{"formula": "Li2VSe2", "sg": "P-4m2", "xc": "SevenNet-l3i5 (machine-learned potential)", "elastic constant C44 [GPa]": 12.69, "Poisson's ratio (Hill average)": 0.317, "longitudinal speed of sound in a polycrystal [km/s]": 3.684, "transverse speed of sound in a polycrystal [km/s]": 1.908, "elastic Debye temperature [K]": 230.2}
{"formula": "PtCoAl2", "sg": "P4/mmm", "xc": "SevenNet-0 (machine-learned potential)", "elastic constant C44 [GPa]": 61.25, "Poisson's ratio (Hill average)": 0.401}
{"formula": "CuAgCo", "sg": "P3m1", "xc": "MACE-MPA-0 (machine-learned potential)", "elastic constant C44 [GPa]": 34.90, "Poisson's ratio (Hill average)": 0.342, "longitudinal speed of sound in a polycrystal [km/s]": 4.429, "transverse speed of sound in a polycrystal [km/s]": 2.173, "elastic Debye temperature [K]": 302.7}
{"formula": "SnSi3C2Ge2", "sg": "P3m1", "xc": "PET-OMat-S (machine-learned potential)", "elastic constant C44 [GPa]": 54.30, "Poisson's ratio (Hill average)": 0.245, "Vickers hardness (empirical estimate) [GPa]": 8.745, "longitudinal speed of sound in a polycrystal [km/s]": 6.208, "transverse speed of sound in a polycrystal [km/s]": 3.605, "elastic Debye temperature [K]": 460.1}
{"formula": "MgGeN2", "sg": "R3m", "xc": "PET-OMat-S (machine-learned potential)", "elastic constant C44 [GPa]": 55.80, "Poisson's ratio (Hill average)": 0.265, "longitudinal speed of sound in a polycrystal [km/s]": 7.204, "transverse speed of sound in a polycrystal [km/s]": 4.077, "elastic Debye temperature [K]": 584.4}
{"formula": "ZnHgSeTe", "sg": "R3m", "xc": "Stillinger-Weber (force field)", "elastic constant C44 [GPa]": 20.05, "Poisson's ratio (Hill average)": 0.345, "longitudinal speed of sound in a polycrystal [km/s]": 3.381, "transverse speed of sound in a polycrystal [km/s]": 1.643, "elastic Debye temperature [K]": 181.7}
{"formula": "Mo", "measured": "C44 110 GPa (bcc)", "xc": "revPBE", "elastic constant C44 [GPa]": 98.89}
{"formula": "Mn2Ag2AsSb", "sg": "P4mm", "xc": "PET-OMat-S (machine-learned potential)", "elastic constant C44 [GPa]": 5.63}
{"formula": "Zn5CdSTe5", "sg": "P3m1", "xc": "Stillinger-Weber (force field)", "elastic constant C44 [GPa]": 21.49}
{"formula": "ordered AlP0.5As0.5", "sg": "R3m", "xc": "GFN1-xTB (tight binding)", "elastic constant C44 [GPa]": 29.40, "Poisson's ratio (Hill average)": 0.290, "Vickers hardness (empirical estimate) [GPa]": 5.069, "longitudinal speed of sound in a polycrystal [km/s]": 6.056, "transverse speed of sound in a polycrystal [km/s]": 3.294, "elastic Debye temperature [K]": 393.8}
{"formula": "cubic NbN", "measured": "C44 117 GPa (295 K, neutron scattering), Poisson's ratio 0.26 (sound velocity), Debye temperature 363 K (calorimetric, heat capacity); NbN (hexagonal epsilon-NbN, P63/mmc): longitudinal speed of sound 8.77 km/s (ceramic, 300 K, ultrasonic interferometry), transverse speed of sound 4.91 km/s (ceramic, 300 K, ultrasonic interferometry)", "xc": "GGA-PBEsol", "elastic constant C44 [GPa]": 79.80, "Poisson's ratio (Hill average)": 0.321, "longitudinal speed of sound in a polycrystal [km/s]": 7.830, "transverse speed of sound in a polycrystal [km/s]": 4.022, "elastic Debye temperature [K]": 612.8}
{"formula": "SnSi5", "sg": "P3m1", "xc": "GGA-PBEsol", "elastic constant C44 [GPa]": 43.68, "Poisson's ratio (Hill average)": 0.263, "Vickers hardness (empirical estimate) [GPa]": 6.693, "longitudinal speed of sound in a polycrystal [km/s]": 6.530, "transverse speed of sound in a polycrystal [km/s]": 3.703, "elastic Debye temperature [K]": 436.2}